Computed values

[PBE+D3(BJ)] magnesium zinc oxide MgZnO₂ (P3m1), (0001) plane strained biaxially by +1%: V/N = 12.1 A^3/atom
[SevenNet-l3i5+D3(BJ) (machine-learned potential)] 2H-WSSe: V/N = 18.4 A^3/atom
[GGA-PBE] tetragonal LaOCl (P4/nmm): V/N = 19.9 A^3/atom; vs expt.: volume 19.47 Å³/atom (293 K, diffraction)
[r2SCAN meta-GGA] ScBPAs (R3m): hole effective mass (harmonic mean over directions) = 0.515 mₑ
[GGA-PBE] magnesium zinc oxide Mg₂Zn₃O₅ (R3m): V/N = 12.3 A^3/atom
[optB86b-vdW] cubic K2ReBr6 (Fm-3m), +2% biaxial strain in the (111) plane (remark: not the ground state): highest spin magnetic moment among all atomic sites = 2.350 μB
[DFT-LDA] SnSiO4 (Cmmm), at 3 GPa: V/N = 9.7 A^3/atom
[GGA-PBEsol] Co₅Ge₂Si₃ (P4/mmm), (001) plane strained biaxially by +1.5%: V/N = 11.1 A^3/atom
[PBE0@PBE] PbSnI6 (R3): calculated Eg^dir = 2.132 eV
[AM05] lead sulfide PbS, two-dimensional crystal (remark: without LO-TO splitting): highest phonon wavenumber at q = 0 (without LO–TO splitting) = 268 cm-1
[r²SCAN+rVV10] WMo3Se12 (Pm) (remark: doubtful): me* = 0.79 mₑ
[vdW-DF] rock-salt AgCl (Fm3̄m), (110) plane strained biaxially by +1.5%: V/N = 24.3 A^3/atom; vs expt.: unstrained AgCl (Fm-3m): volume 21.33 Å³/atom (diffraction)